PBE gives Zr₂O₃S (space group P4/nmm) a shear modulus of 96 GPa and a Young's modulus E of 247 GPa.
r²SCAN gives YLi₅S₄ (space group R3m) a theoretical smallest valence-to-conduction band separation at the same k-point of 2.62 eV.
r²SCAN predicts that ZnPdFe₂Mn₂ (space group Cm) has a net spin moment of 0.00 Bohr magnetons per atom.
r2SCAN+U predicts that Co3V2O8 (space group C2/m) has a volume of 11.0 Å³ per atom. In experiments on Co3V2O8 (Cmce), the volume is 11.07 Å³/atom (diffraction).
r²SCAN gives Tl₄RhCs₃ (space group P4/mmm) a formation enthalpy of -0.14 eV/atom.
r²SCAN gives IrSr₃NaO₆ (space group R3̄c) a reaction energy for O₂ evolution of 4.37 eV per molecule and a relative mass loss Δm/m_0 for the first O₂ release step of 5.6 %.
r²SCAN predicts that Os₄Ti₂GdB (space group P2/m) has a net spin moment of 0.87 Bohr magnetons per atom.
r²SCAN gives Ni₂Re₃W₂Ta₂ (space group I4/mmm) a bulk modulus B of 304 GPa.
r²SCAN gives K₂AgSe₂O₈ (space group C2/m) a volume of 14.5 Å³ per atom.
PBE gives ZnNiGd (space group P6̄2m) a net spin moment of 0.00 Bohr magnetons per atom.
r2SCAN+rVV10 gives Tl3YBr6 (space group P21/c) a volume of 34.5 Å³ per atom.
r2SCANh predicts that AgKC₂O₅ (space group P1̄) has a volume of 13.0 Å³ per atom.